Calculated properties

tetragonal TiCo2Ni [P4/mmm] / AM05 / volume 11.0 Å³ per atom
V3Si [Pm-3m] / r2SCAN / density of states within about 0.2 eV of the Fermi level 1.243 states/eV per atom / mean Fermi velocity 1.902 10⁵ m/s / Drude plasma energy (mean over directions) 3.742 eV / resistivity times mean free path, ρλ (mean over directions) 8.376 10⁻¹⁶ Ω m² [expt.: V3Si (Pm-3n): plasma energy 3.4 eV (Drude fit to optical constants)]
1T-HfS2 [P-3m1], +1.5% biaxial strain in the (0001) plane, other dimensions held / PET-OMat-S+D3(BJ) (machine-learned potential) / energy relative to the unstrained cell 5.091 meV/atom / mean in-plane stress, positive in tension 2.497 GPa
Mg3PtCu2 [P4/mmm] / r2SCAN / resistivity times mean free path, ρλ (along c) 11.24 10⁻¹⁶ Ω m²
monoclinic Tl2Ti2O7 [C2/m] / PBEsol / formation energy -1.98 eV per atom
tetragonal MgY2ScN [P4/mmm] / HSE06 / density of states within about 0.2 eV of the Fermi level 0.438 states/eV per atom
tetragonal PtTe [P42/mmc] / rev-vdW-DF2 / density of states within about 0.2 eV of the Fermi level 0.207 states/eV per atom
monoclinic Na3Ag2AuF6 [C2/m], +0.8% biaxial strain in the (001) plane / PBEsol / lowest optical phonon at the zone centre (negative if imaginary) 23.81 cm⁻¹ / mean electronic relative permittivity 3.456 / long-wavelength refractive index (mean over directions) 1.859
orthorhombic MnCo4Al2In [Pmmm] / HSE06 / computed band gap 0.00 eV
CsRb3Ni2O4 [Amm2] / PET-OMat-S (machine-learned potential) / volume 24.5 Å³ per atom
tetragonal LiYSn2 [I4/mmm] / r2SCAN / computed band gap 0.00 eV
AlB2-type HfB2, +0.75% biaxial strain in the (10-10) plane / r2SCAN / volume 10.0 Å³ per atom [expt.: unstrained HfB2 (P6/mmm): volume 9.90 Å³/atom (diffraction)]
orthorhombic YPt2Ag3 [Imm2] / PBEsol / density of states within about 0.2 eV of the Fermi level 0.286 states/eV per atom / shear modulus (Hill average) 54.57 GPa / Young's modulus (Hill average) 145.3 GPa / Drude plasma energy (mean over directions) 3.798 eV / resistivity times mean free path, ρλ (mean over directions) 21.24 10⁻¹⁶ Ω m² / Poisson's ratio (Hill average) 0.332
monoclinic TiRhZn [C2/c] / PBEsol (remark: without LO-TO splitting) / highest zone-center phonon frequency 286 cm⁻¹
HfPt2Ge3 [Pm] / r2SCAN (remark: doubtful: two programs disagree under PBEsol) / lattice constant a 4.574 Å / lattice constant c 6.238 Å
cubic HfRuCu4 [F-43m] / PET-OMat-S (machine-learned potential) / formation energy -0.13 eV per atom
tetragonal Nb3Mo2Co [P4/mmm] / HSE12 / lowest optical phonon at the zone centre (negative if imaginary) 76.20 cm⁻¹
K3SbTe3 [R3m] / MACE-MPA-0 (machine-learned potential) / elastic constant C44 3.25 GPa / Poisson's ratio (Hill average) 0.335 / longitudinal speed of sound in a polycrystal 2.102 km/s / transverse speed of sound in a polycrystal 1.048 km/s / elastic Debye temperature 101.2 K
tetragonal Sr2FeO2F2 [I4/mmm], -1.2% uniaxial strain along [110] / PBEsol (remark: without LO-TO splitting) / highest zone-center phonon frequency 504 cm⁻¹
tetragonal Au4Sn [I4/m] / PBEsol / density of states within about 0.4 eV of the Fermi level 0.303 states/eV per atom / highest zone-centre vibration of the computed cell 122.7 cm⁻¹
cubic LiNbOsPb [F-43m] / HSE06 / computed smallest direct gap 1.817 eV / hole mass (harmonic mean over directions) 0.438 m_e
Nb4Mo3Pt [Pmmm], +1.5% biaxial strain in the (001) plane / r2SCAN / density of states within about 0.2 eV of the Fermi level 0.655 states/eV per atom / energy relative to the unstrained cell 7.244 meV/atom / mean in-plane stress, positive in tension 4.488 GPa
trigonal Mg2GeO4 [P-3m1] / r2SCAN (remark: without LO-TO splitting) / highest zone-center phonon frequency 802 cm⁻¹ [expt.: Mg2GeO4 (Fd-3m): highest zone-centre phonon 777 cm⁻¹ (powder, Raman)]
trigonal BaPdSbO6 [P312] / HSE06 / computed band gap 0.00 eV
tetragonal YCuIn3 [I4mm] / HSEsol / density of states within about 0.2 eV of the Fermi level 0.186 states/eV per atom
Zr3GeO8 [I-42m], +0.75% shear strain between [001] and [110] / HSE06 / computed smallest direct gap 5.924 eV
NaTlS2 [P-6m2] / SCAN+rVV10 / formation energy -0.66 eV per atom
orthorhombic RbKPdBr4 [Pmmm], at 6 GPa / LDA (remark: without LO-TO splitting) / highest zone-center phonon frequency 282 cm⁻¹
CaPtGaAl2 [I4mm] / WC / formation energy -0.74 eV per atom
cubic BP [Fm-3m] / HSE06 / computed band gap 0.00 eV [expt.: BP (adamantine, F-43m): band gap 2.0 eV (300 K)]
Ta2VC3 [P4/mmm] / PET-OMat-S (machine-learned potential) / bulk modulus 307 GPa
orthorhombic Mo3WGe8 [Immm] / r2SCAN / volume 15.0 Å³ per atom